Crystal	Symmetry	Case	observed	Method	Remark	Result
SnGe3Te4	R3m	-	SnGe3Te4 (alloy, R3m): bulk modulus 34 GPa (resonant ultrasound spectroscopy at room temperature)	r²SCAN+rVV10	-	bulk modulus B0 34 GPa
CaCN2	R-3m	-	density 2.29 g/cm³ (trigonal, 293 K)	HSE	-	calculated smallest direct gap 5.59 eV; mass density 2.28 g/cm3; energy relative to the most stable decomposition products -430 meV atom⁻¹
SnZrKF7	Pmna	gap: G0W0, wavelength: 589, thickness: 500	-	r²SCAN	-	calculated EP at the smallest direct gap 0.08 eV
Ag7Pd	Fm-3m	-	-	r²SCAN, with independent particles	-	film extinction coefficient at 193 nm 1.25; film refractive index at 193 nm 1.13; thickness for OD 3 at 193 nm 89 nm
AuAgSe	C2/m	-	-	HSE	-	calculated band gap 0.00 eV
Zr5C4O	R-3m	-	-	r²SCAN	-	rigidity modulus 154 GPa; Young's modulus 375 GPa
scheelite-type SmAsO4	-	-	-	r²SCAN	-	lattice thermal conductivity along the a axis at 300 K from the Boltzmann transport equation with r2SCAN 9.89 W m-1 K-1; component of the lattice thermal conductivity tensor along b at 300 K (DFT-r2SCAN, BTE) 9.89 W m-1 K-1; c-axis phonon thermal conductivity κph at T = 300 K (Boltzmann transport equation, r²SCAN meta-GGA) 7.09 W m-1 K-1; Λ50 at 300 K (phonon BTE, r2SCAN) 46.6 nm; average lattice thermal conductivity κL at 300 K without isotope scattering (Boltzmann transport equation, r2SCAN) 9.11 W m-1 K-1; relative weight of four-phonon processes in the scattering of heat-conducting phonons at 300 K (r2SCAN Boltzmann transport) 2.6 %
Y2ScN3	C2/m	-	-	B3LYP	without LO-TO splitting	highest optical phonon frequency at Γ 602 cm-1